| formula | symmetry | case | theory | remark | result | measured |
|---|---|---|---|---|---|---|
| hexagonal UAuSn(11-20) slab | P6_3/mmc | 5.0 Å thick layer | DFT-r2SCAN | - | average DOS within approximately ±0.2 eV of the Fermi level 0.819 states/eV per atom; electron spin polarization in an energy window around EF 37.72 %; maximum spin magnetic moment on a single atom 2.689 μ_B | - |
| tetragonal Sr3PbTe4(110) slab | P4/mmm | 9.8 Å thick layer | vdW-DF2 | - | VBM depth below vacuum 4.78 eV | - |
| tetragonal CdS | P4_2/mnm | - | CAM-B3LYP | - | theoretical bandgap energy 4.89 eV | CdS (phase not stated): band gap 2.4 eV (direct, bulk) |
| rhombohedral BaCu(11-20) slab | R-3m | 4.4 Å thick layer | r2SCAN+SOC | - | theoretical bandgap energy 0.00 eV | - |
| PdV2Te6 | - | tungsten incorporated on the vanadium sublattice (W(V)) in a sheet, substitution level 1/6 | DFT-PBEsol | - | electron work function 4.66 eV | - |
| monoclinic YAl3O6 | C2/c | - | DFT-PBEsol | - | E_form -3.21 eV per atom | - |
| SnGeO4 | Pmmm | (001) surface, 9.8 Å film | mTASK | - | electron affinity χ 4.36 eV | - |
| TaNb4Ga3 | I4/mcm | (101) surface, 11.3 Å film | DFT-HSE06 | - | electron work function 4.05 eV | - |
| rhombohedral Mg4Ag2Cu | R-3m | aluminum incorporated on the magnesium sublattice (Al(Mg)) (11-fold site), substitution level 1/16 | DFT-PBEsol | - | average DOS within approximately ±0.4 eV of the Fermi level 0.323 states/eV per atom | - |
| tetragonal Fe4Al3Si(110) slab | P4/mmm | 7.9 Å thick layer | DFT-PBEsol | - | electron work function 4.77 eV | - |
| monoclinic Ca2PdRh3Ge2P2 | C2 | - | DFT-PBEsol | - | E_form -0.89 eV per atom | - |
| orthorhombic Sc3RhGaAl2Ge2 | Amm2 | - | DFT-PBEsol | - | bulk modulus B0 113 GPa | - |
| orthorhombic HgS | Pmn2_1 | cadmium incorporated on the mercury sublattice (Cd(Hg)) (4-fold site), substitution level 1/12 | HSE06+D3(BJ) | - | theoretical largest energy gap near the Fermi level 1.243 eV; theoretical gap between the highest occupied and lowest unoccupied levels 1.243 eV | undoped HgS (cinnabar (alpha), P3121): band gap 2.1 eV (direct) |
| orthorhombic SrCaCuN | Cmcm | - | PET-OMat-S (machine-learned potential) | - | bulk modulus B0 43 GPa | - |
| wurtz-stannite Ag2CdSiS4 | - | antimony incorporated on the cadmium sublattice (Sb(Cd)), substitution level 1/4 | HISS | - | theoretical largest energy gap near the Fermi level 1.574 eV; theoretical gap between the highest occupied and lowest unoccupied levels 1.574 eV; total spin moment per cell 1 μ_B; maximum spin magnetic moment on a single atom 0.333 μ_B | undoped Ag2CdSiS4 (Pmn21): band gap 2.56 eV (powder, diffuse reflectance) |
| cubic TiRhCuSn(110) slab | F-43m | 8.8 Å thick layer | HISS+SOC | doubtful | electron work function 4.50 eV | - |